DFT results

CoNiSi4 (11-20) (R-3m, no. 166), d_slab = 7.6 Å
functional: SevenNet-0 (machine-learned potential)
surface energy: 1.00 J/m²

HfZr3Si8 (C222, no. 21)
functional: SCAN
density of states within about 0.4 eV of the Fermi level: 0.317 states/eV per atom

PbFe2TiO6 (R3, no. 146), neutral vacant iron site (Va_Fe) (site 1 of 2), relative to the pure elements, supercell of 40 atoms
functional: PBE
remark: doubtful: it includes the strain energy of another functional's geometry
formation energy: 3.35 eV

Al4BSb5 (Imm2, no. 44)
functional: PBE0@PBE
calculated band gap: 1.72 eV

YSc4InN6 (C2/m, no. 12), hafnium substituting for scandium (Hf_Sc) (site 2 of 2), substituted fraction x = 1/12
functional: PET-OMat-S (machine-learned potential)
substitution energy: -0.33 eV

Si4H, freestanding sheet, Br substituted for the outermost H atoms
functional: PBE
calculated smallest direct gap: 1.586 eV

2H ε-gallium monoselenide, freestanding sheet, 2 ML
functional: PBE+D3
ionization energy: 5.49 eV
experiment: GaSe (P-6m2): ionisation energy = 5.4 eV (ultraviolet photoemission in ultrahigh vacuum)

Sc2AlGaO6 (R3)
functional: PBE
hole mass (harmonic mean over directions): 1.820 m_e
energy of mixing from ScAlO3 and ScGaO3 in the R-3 structure: 1.483 meV/atom

TaNbCo4 (F-43m, no. 216), neutral vacant tantalum site (Va_Ta), periodic cell with 24 atoms
functional: PBEsol
density of states within about 0.4 eV of the Fermi level: 1.399 states/eV per atom
largest spin moment on one atom: 0.004 μB

SbGaSe2Te (Cm, no. 8)
functional: PBE+D3(BJ)
volume: 25.3 Å³ per atom

rhombohedral lithium metaniobate (11-20) (R3c, no. 161), d_slab = 5.1 Å
functional: PBEsol
calculated band gap: 3.56 eV
experiment: bulk LiNbO3 (R3c): band gap = 4.19 eV (ultraviolet reflectivity)

MnP-type nickel monosilicide (100), d_slab = 7.8 Å
functional: PBEsol
remark: doubtful: it includes the strain energy of another functional's geometry
surface energy: 2.43 J/m²

ThTl3, (111) film, about 11 Å thick
functional: PBEsol
work function: 3.76 eV

Cu6PtGa (P4/mmm), neutral Pt vacancy, 32-atom cell
functional: PBE
mean outward shift of the defect site's first shell of neighbours: -0.051 Å
largest shift of a host atom: 0.060 Å

TaNb3N4O4 (Cm)
functional: MACE-MPA-0 (machine-learned potential)
shear modulus (Hill average): 56.92 GPa
Young's modulus (Hill average): 155.4 GPa
highest zone-centre vibration of the computed cell: 880.4 cm⁻¹
energy of mixing from TaNO and NbNO in the C2/m structure: -2.495 meV/atom
Poisson's ratio (Hill average): 0.365
longitudinal speed of sound in a polycrystal: 6.852 km/s

Fe3NiB2 (110) (Fmm2, no. 42), d_slab = 7.2 Å
functional: PBEsol
work function: 4.54 eV

Sr3BPO3 (P63/mmc)
functional: r²SCAN
lattice constant a: 5.262 Å
lattice constant c: 12.74 Å
experiment: a = 5.259, c = 12.706 Å (diffraction)

CdO (cadmium monoxide), (001)-oriented slab, thickness of about 12 Å, with substitution of the outermost Cd by Mg
functional: PBEsol
electron affinity: 4.39 eV

alpha-elemental tin (110) (Fd-3m, no. 227), film thickness: 14.1 Å, termination: H
functional: r²SCAN
ionization energy: 4.61 eV

SnSi2Ge3 (010) (Imm2, no. 44), film thickness: 18.2 Å, termination: H
functional: PBEsol
electron affinity: 3.70 eV

ZrBr (zirconium(I) bromide) (R-3m, no. 166), freestanding sheet, thickness 1 layer
functional: PBE+D3(BJ)
formation energy: -1.12 eV per atom

Pb2SSe (R-3m, no. 166), tellurium substituting for selenium (Te_Se), substituted fraction x = 1/7
functional: PBEsol
substitution energy: 0.51 eV

NaBiF4 (sodium bismuth tetrafluoride) (R-3m, no. 166), (11-20) surface plane, d_slab = 6.0 Å
functional: HSE06@PBE
calculated band gap: 5.19 eV

L11 NiCu (10-10), d_slab = 3.6 Å
functional: AM05
work function: 4.72 eV